DFT results

Compound & Space group & System & Theory & Atomic volume [Å^3/atom] & expt. \\
\hline
ordered Sn$_{3.5}$Ge$_{2.5}$Pb & Cm, monoclinic & - & PBEsol & 31 & - \\
AgCuIn$_{2}$Se$_{4}$ & I$\bar{4}$2m, tetragonal & - & MACE-MPA-0 (machine-learned potential) & 27 & - \\
α-cristobalite GeO2 & P41212 & +1% uniaxial strain along [100] & PET-OMAD-S (machine-learned potential) & 15 & unstrained GeO2 (P42/mnm): volume = 9.26 Å³/atom (diffraction) \\
Mg$_{2}$ScSbN$_{4}$ & Pmn2$_{1}$, orthorhombic & - & PBEsol & 14 & - \\
K$_{2}$UO$_{4}$ & Cmmm, orthorhombic & - & HSE06 & 21 & K2UO4 (I4/mmm): volume = 17.62 Å³/atom (diffraction) \\
RbMoTeO$_{6}$ & P312, trigonal & - & SevenNet-0 (machine-learned potential) & 17 & - \\
TaMo3S7Se & P3m1 & - & rVV10 & 19 & - \\
TiVPtS$_{6}$ & Cm, monoclinic & - & BEEF-vdW & 21 & - \\